DFT results

V2W2CN (I-4m2) was studied in WC, where its electronic density of states near the Fermi level (within about 0.2 eV) equals 0.472 states/eV per atom.
ordered Zr0.5Ti0.5NiGe2 (P4mm) (at 20 GPa) was studied in HSE06, where its computed bandgap equals 0.00 eV.
Pb5ZnSe2Te4 (P3m1) was studied in PBEsol, where its effective mass of electrons equals 0.43 m0.
Cu2HgSiSTe2Se (Cm) (+1.2% shear strain between [001] and [010]) was studied in r²SCAN+D4, where its computed smallest valence-to-conduction band gap at the same k-point equals 0.356 eV.
GeSi5 (C2/m) was studied in optB88-vdW, where its heat of formation equals 0.02 eV per atom.
As measured, Nb3Pt (Pm-3n) has a volume of 17.16 Å³/atom (diffraction). Cr3Si-type Nb3Pt was studied in LDA, where its V/N equals 16.5 Å³ per atom.
Within DD-RSH-CAM+SOC, Rb2Ag2TiSe4 (C222) is found to have a computed bandgap of 2.85 eV.
MnCoPtNi (Pmmm) (-0.75% biaxial strain in the (001) plane) was studied in r²SCAN, where its longest Co–neighbour distance in the first coordination sphere equals 2.634 Å and its strain perpendicular to the (001) plane equals 0.808 %.
LiAuH2 (R-3m) (+3% uniaxial strain along [0001], other dimensions held) was studied in r²SCAN, where its mean nearest-neighbor separation equals 1.743 Å, its minimum first-shell coordination distance d_min of H equals 1.651 Å and its longest H–neighbour distance in the first coordination sphere equals 1.651 Å.
Experimentally, unstrained TaNi3 (I4/mmm) has a volume of 12.26 Å³/atom (diffraction). Within PBEsol, D022 TaNi3 (I4/mmm) (+1.2% biaxial strain in the (100) plane) is found to have a V/N of 12.0 Å³ per atom.
Within MACE-MPA-0+D3(BJ) (machine-learned potential), Mg2CdZn3Te6 (P3m1) is found to have a C44 of 11.96 GPa, a Voigt-Reuss-Hill Poisson ratio ν_VRH of 0.351, an aggregate compressional wave velocity VP of 3.648 km/s, a speed of sound (shear waves, polycrystal) of 1.748 km/s and a ΘD (elastic) of 185.8 K.
TaP4 (C2/c) was studied in HSE06, where its heat of formation equals -0.38 eV per atom.
Within SevenNet-0 (machine-learned potential), Hf2ZrRh (P4/mmm) is found to have a wavenumber of the lowest-lying optical phonon at the Brillouin zone centre (negative if imaginary) of 24.03 cm^-1.
Within PBEsol on HSE06 bands + spin-orbit coupling, Al3SiCN3 (Pm) is found to have a one-third of the trace of the electron mobility tensor at 300 K of 478.9 cm2/V·s and a p-type carrier mobility at 300 K (orientational average) of 44.86 cm2/V·s.
AgMn2InTe4 (I-42m) (-0.75% biaxial strain in the (001) plane) was studied in r²SCAN, where its wavenumber of the lowest-lying optical phonon at the Brillouin zone centre (negative if imaginary) equals 37.40 cm^-1.
MgHgZnCdTe4 (Cm) (-2% biaxial strain in the (010) plane) was studied in DD-PBE0, where its computed bandgap equals 1.30 eV.
ordered Cd0.75Hg0.25S (R3m) was studied in r²SCAN+D3(BJ)-ATM, where its V/N equals 25.2 Å³ per atom.
Within PBEsol, Y2ZnGa3 (P3m1) (remark: without LO-TO splitting) is found to have an ω_max(Γ) of 227 cm^-1.
ScHgGaAl (Pmmm) was studied in r²SCAN+SOC, where its electronic density of states near the Fermi level (within about 0.2 eV) equals 0.316 states/eV per atom and its mean Fermi velocity ⟨vF⟩ equals 7.957 10⁵ m/s.
Within PBEsol, Hf2SnPtS8 (C2/m) is found to have a wavenumber of the lowest-lying optical phonon at the Brillouin zone centre (negative if imaginary) of -71.56 cm^-1.
C11b Cr2Al (-2% uniaxial strain along [100]) was studied in PET-OMat-S (machine-learned potential), where its wavenumber of the lowest-lying optical phonon at the Brillouin zone centre (negative if imaginary) equals 219.2 cm^-1.
HfNbRuZn (I4/mmm) was studied in PBEsol, where its V/N equals 16.3 Å³ per atom.
As measured, Mg0.5Zn0.5O (alloy) has a band gap of 4.5 eV (film). ordered Mg0.5Zn0.5O (I4_1/amd) (-0.75% biaxial strain in the (001) plane) was studied in DSH, where its computed bandgap equals 4.88 eV.
La2Ga2AlAs5 (I-4m2) was studied in LDA, where its electronic density of states near the Fermi level (within about 0.2 eV) equals 0.151 states/eV per atom.
orthorhombic bismuth metasilicate (Cmc2_1) (+1.2% shear strain between [001] and [010]) was studied in PBEsol, where its computed smallest valence-to-conduction band gap at the same k-point equals 2.731 eV.
Within HSE06, CrFe4Pd (F-43m) is found to have a C44 of 65.24 GPa, a largest local spin magnetic moment μ_spin of 3.866 μB, a Voigt-Reuss-Hill Poisson ratio ν_VRH of 0.279, an aggregate compressional wave velocity VP of 5.382 km/s, a speed of sound (shear waves, polycrystal) of 2.979 km/s and a ΘD (elastic) of 409.6 K.
YPdHgGe2 (I-4m2) was studied in r²SCAN, where its V/N equals 19.7 Å³ per atom.
PbCd2Se2S (Cm) was studied in MS1, where its heat of formation equals -0.50 eV per atom.
Within PET-OMAD-S (machine-learned potential), RbLiZnO2 (P3m1) (remark: without LO-TO splitting) is found to have an ω_max(Γ) of 546 cm^-1.
Within PBEsol, lime (calcium oxide) (-1% biaxial strain in the (111) plane) is found to have an E_strain of 2.351 meV per atom and a mean in-plane stress (negative in compression) of -2.527 GPa.
AgAu3Al4 (I4mm) was studied in EAM (force field) (remark: doubtful: it relaxed to a cell whose proportions differ from the given one's by over 8%), where its highest phonon frequency at q = 0 for the cell used in the calculation equals 231.7 cm^-1.
AgAu2Cu5 (Cmmm) was studied in LDA, where its electronic density of states near the Fermi level (within about 0.4 eV) equals 0.279 states/eV per atom.